monoclinic Y2GeSiO7 in C2/m, No. 12, C2/m ordering, 100% unlike pairs | SevenNet-l3i5+D3(BJ) (machine-learned potential) | incompressibility: 129 GPa
trigonal TaWC in P3m1, No. 156 | SevenNet-l3i5 (machine-learned potential) | incompressibility: 220 GPa
orthorhombic ScPb2NbO6 in Amm2, No. 38 | MACE-MPA-0 (machine-learned potential) | incompressibility: 93 GPa
rhombohedral Sc2BiAlO6 in R3, No. 146 | SevenNet-0 (machine-learned potential) | incompressibility: 140 GPa
cubic PbGe in F-43m, No. 216 | PBE | incompressibility: 36 GPa
cubic PbTiO3 in Pm-3m | BLYP | incompressibility: 168 GPa; vs experiment: PbTiO3 (tetragonal perovskite, P4mm): bulk modulus = 85.7 GPa (X-ray diffraction)
rhombohedral GeSi3C3Sn in R3m, No. 160 | PET-OMAD-S (machine-learned potential) | incompressibility: 138 GPa
CdZnSSe in P3m1, on the lattice of HgZnSSe | PBEsol | incompressibility: 59 GPa
rhombohedral CdSnO3 in R32, No. 155 | r2SCAN | incompressibility: 161 GPa; vs experiment: CdSnO3 (phase not stated): bulk modulus = 185 GPa
L12 PtCu3 | MACE-MPA-0 (machine-learned potential) | incompressibility: 154 GPa
wurtzite AlN in P63mc | LDA | incompressibility: 206 GPa; vs experiment: bulk modulus = 210 GPa (wurtzite, 300 K, adiabatic, derived from single-crystal stiffnesses)
cubic MnAg in Pm-3m, No. 221 | SevenNet-0 (machine-learned potential) (remark: not the ground state) | incompressibility: 118 GPa
Cu3Sn in P63/mmc | r²SCAN+D3(BJ) | incompressibility: 135 GPa; vs experiment: Cu3Sn (Pmmn): bulk modulus = 113.8 GPa (ultrasonic pulse-echo)
rock-salt TiN in Fm-3m | optB88-vdW | incompressibility: 288 GPa; vs experiment: bulk modulus = 270 GPa (polycrystal, 298 K)
rhombohedral CdHg4S4Te in R3m, No. 160 | MACE-MPA-0 (machine-learned potential) | incompressibility: 43 GPa
Ti4NbN5 in C2/m | GFN1-xTB (tight binding) | incompressibility: 239 GPa